First-principles data

1. CdZn3S2Se2 (space group P3m1), -2.4% uniaxial strain along [1-100]: GGA-PBE average transverse strain 0.722 %
2. AgAuCu2Sn4 (space group P3m1), on the lattice of CoAuCu2Sn4: SCAN density of states within about 0.2 eV of the Fermi energy 0.300 states/eV per atom
3. thallium lead iodide (TlPbI3) (space group #221), at 2 GPa: HSE calculated direct band gap 0.852 eV; vs experiment: TlPbI3 (Cmcm) at ambient pressure: band gap 2.25 eV (single crystal)
4. TaWNi6 (space group P-6m2): optB88-vdW (remark: doubtful: it includes the strain energy of another functional's geometry) ΔH_f -0.20 eV/atom
5. F3Fe2O (space group #63): GGA-PBE (remark: not the ground state; doubtful) density of states within about 0.4 eV of the Fermi energy 0.685 states/eV per atom, spin polarization ratio near the Fermi energy -82.33 %, energy relative to the Amm2 phase 25.43 meV atom⁻¹
6. NbTi3O8 (space group P2/m): LAK (remark: doubtful: it includes the strain energy of another functional's geometry) ΔH_f -3.22 eV/atom
7. Al2NbO8Ta (space group #8), +1.5% biaxial strain in the (001) plane, other dimensions held: WC CBM effective mass 1.54 m₀
8. GaAlAs2 (space group P3m1): GGA-PBEsol calculated bandgap energy 1.00 eV
9. ordered WSe0.25Te1.75 (space group #6): HSE calculated direct band gap 1.164 eV
10. B4 magnesium oxide, +0.75% biaxial strain in the (0001) plane: GGA-PBE ε_zz (z normal to the (0001) plane) -1.111 %
11. In3GaAl2N6 (space group Cm), -1% biaxial strain in the (100) plane: GGA-PBE hole effective mass (harmonic mean over directions) 0.336 m₀, E_strained − E_unstrained 2.228 meV atom⁻¹, avg. in-plane stress (+ = tension) -2.640 GPa
12. hexagonal sodium antimonide: GGA-PBEsol V/N 28.7 Å³ per atom; vs experiment: volume 29.48 Å³/atom (diffraction)